Calculated properties

We ran DD-r2SCANH on SrZrO3 (space group C2/m) and found that its calculated Eg is 6.49 eV.
When HfZr3Ag8 (space group Immm) (in the HfZr3Pd8 lattice) is calculated with rVV10, the calculated Eg is 0.00 eV.
We ran HSE03 on K6Zn3O (space group C2/m) and found that its calculated Eg is 0.00 eV.
When Mg4S2SeTe (space group Cm) is calculated with HSE06, the calculated Eg is 2.84 eV.
When ScInZnSe3 (space group Cmcm) is calculated with r2SCAN0, the calculated Eg is 2.66 eV.
When AlSb (space group F-43m) (+1.6% biaxial strain in the (110) plane) is calculated with HSE06, the calculated Eg is 1.64 eV. When unstrained AlSb (sphalerite, F-43m) is measured, the band gap is 1.58 eV (300 K, indirect).
We ran HSE06+D3 on SiAsS (space group P-1) and found that its calculated Eg is 2.01 eV.
We ran r2SCAN on ZrNi2Al (space group P6_3/mmc) and found that its calculated Eg is 0.00 eV. Experimentally, ZrNi2Al (Heusler, Fm-3m) has a band gap of 0 eV (a metal, no gap).
We ran PBEsol+DMFT on RbCrS2 (space group R3m) (biaxial ε∥ = -1%, (10-10) plane) and found that its calculated Eg is 1.63 eV.
When BaFBr (space group P-6m2) is calculated with r2SCAN, the calculated Eg is 5.04 eV. As measured, BaFBr (P4/nmm) has a band gap of 8.3 eV (excitation spectrum threshold).
We ran PBEsol on CaMgCdSb2 (space group Cm) and found that its calculated Eg is 0.58 eV.
When BiAlPAs (space group P-4m2) is calculated with MN12-SX, the calculated Eg is 0.00 eV.
When CdHgZn3S3Te2 (space group Cm) is calculated with DD-r2SCANH, the calculated Eg is 1.40 eV.
When AuAsS2 (space group Cm) (on the lattice of AuPS2) is calculated with HSE06+D3(BJ), the calculated Eg is 0.45 eV.
When Ga2AlAs3 (space group I-4m2) is calculated with HSE06, the calculated Eg is 1.77 eV.
When LaNi2PC (space group Cmcm) (in the LaNi2PN lattice) is calculated with PBEsol+DMFT, the calculated Eg is 0.00 eV.